When a (101)-oriented surface of Zr-W-Mo compound ZrW$_4$Mo$_5$ (P4/mmm) (9.3 Å film) is calculated with EAM (force field), the specific surface energy is 2.7 J m-2.

We ran HSE06 on the (010) surface of Rb2Au2SeTe (Amm2) (7.0 Å film) (remark: doubtful: the cells may differ in a second way, such as a distortion that only some of them made, so their differences needn't come from the stated change) and found that its calculated band gap E$_g$ is 2.6 eV.

We ran r2SCAN on a neutral Te-on-Sc antisite (next to 6 Sb) in Sc3Sb2Te (P63/mmc) (48-atom cell) and found that its mean radial displacement of the defect's first coordination shell (positive outward) is 0.029 Å and its displacement d$_{max}$ of the most displaced host atom is 0.141 Å.

We ran HSE06 on a neutral O interstitial in La4YLuO9 (Cm) (30-atom cell, from the pure elements) and found that its E$_f$ is 0.9 eV.

When Ag replacing Cu (Ag$_\text{Cu}$) (next to 2 Co, 6 Cu and 6 Ti) in Ti-Co-Cu compound Ti$_4$CoCu$_3$ (P4mm) (1 in 12) is calculated with HSE06, the D(E) averaged from about 0.4 eV below to about 0.4 eV above E$_F$ is 0.510 states/eV per atom.

When a (010)-oriented surface of barium strontium oxide BaSr$_4$O$_5$ (C2/m) (3.7 Å film) is calculated with HSE06, the specific surface energy is 0.8 J m-2.

When the barium zinc hydride Ba$_2$ZnH$_6$ (Fmmm) is calculated with r2SCAN, the average volume per atom is 14 A^3/atom.

When the (110) surface of Li4UO5 (I4/m) (4.7 Å film) is calculated with r2SCAN, the electron affinity χ is 3.1 eV.

We ran r2SCANh on the barium silver chromium telluride BaAgCrTe$_3$ (P2$_1$/m) (remark: doubtful) and found that its calculated largest eigenvalue gap in the neighborhood of the Fermi level is 0.567 eV and its calculated energy separation between the highest filled and lowest empty states is 0.567 eV.

When a (10-10) film of Zr3CoNi2Al3 (about 12 Å thick (on the ordered crystal's own axes)) is calculated with HSE06, the D(E) averaged from about 0.2 eV below to about 0.2 eV above E$_F$ is 0.525 states/eV per atom.

When the zinc mercury sulfide Zn$_3$HgS$_4$ (P6$_3$mc) is calculated with HSE12s, the calculated band gap E$_g$ is 2.5 eV.

When the ruthenium bismuth arsenide RuBiAs (P2$_1$/c) is calculated with r2SCAN, the closest atom–atom distance is 2.386 Å.

We ran HSE06 on the (010) surface of ZnBi2F8 (C2/m) (11.0 Å film) (remark: doubtful: the cell may not be fully relaxed) and found that its calculated band gap E$_g$ is 5.7 eV.

When a Ta$_3$GeSi$_5$(001) slab (C2) (13.2 Å film) is calculated with r2SCAN, the mean nearest-neighbour (NN) spacing is 2.540 Å, the separation of the film's two opposite outermost atomic planes is 11.62 Å and the closest atom–atom distance is 2.441 Å.

When the lead germanide PbGe$_3$ (I$\bar{4}$2d) is calculated with LDA (remark: doubtful: it includes the strain energy of another functional's geometry), the heat of formation is 0.2 eV/atom.

As measured, Ba2BiTaO6 (R-3) has a band gap of 3.2 eV (film, 40 nm, optical absorption). We ran DSH on C substituting for O in Ba2BiTaO6 (R-3) (1 in 18) and found that its calculated largest eigenvalue gap in the neighborhood of the Fermi level is 2.154 eV, its calculated energy separation between the highest filled and lowest empty states is 2.154 eV, its net magnetic moment of the simulation cell (spin only) is 2 μ_B and its maximum local spin moment is 1.309 μ_B.

We ran PBEsol on Mg2Ir2Si (P4/mbm) and found that its average volume per atom is 16 A^3/atom.

When the (100) surface of Hf4NbC5 (I4/m) (14.5 Å film) is calculated with PBEsol, the electron work function is 3.7 eV.

When a (101)-oriented surface of Y-Ni-Zn compound Y$_3$Ni$_2$Zn (P4/mmm) (9.7 Å film) is calculated with HSE06, the calculated band gap E$_g$ is 0.0 eV.

When the cesium sodium arsenide CsNa$_2$As (Pmmn) is calculated with HISS, the calculated largest eigenvalue gap in the neighborhood of the Fermi level is 0.962 eV and the calculated energy separation between the highest filled and lowest empty states is 0.962 eV.

We ran PET-OMAD-S (machine-learned potential) on Pt4AgZn5 (P4/mmm) and found that its modulus of rigidity (Hill average) is 57.90 GPa, its VRH Young's modulus is 155.0 GPa, its elastic modulus C$_{11}$ is 263.9 GPa, its elastic modulus C$_{12}$ is 99.18 GPa, its elastic modulus C$_{13}$ is 134.9 GPa and its elastic modulus C$_{33}$ is 184.3 GPa.

When the neutral Sc vacancy (V$_\text{Sc}$) (next to 6 S) in Sc$_4$SbS$_3$ (P6$_3$/mmc) (48-atom cell, from the pure elements) is calculated with PBEsol, the E$_f$ is 1.7 eV.

When CuZnHgBSe4 (C2) is calculated with HSE06 (remark: doubtful: it includes the strain energy of another functional's geometry), the mixing energy relative to CuHg$_2$BSe$_4$ and CuZn$_2$BSe$_4$ in the I$\bar{4}$ structure is -12.45 meV per atom.

We ran HSE06 on a neutral Ti vacancy in a sheet of Ti2ZrMoTe8 (24-atom cell) (remark: not the ground state) and found that its maximum local spin moment is 1.820 μ_B.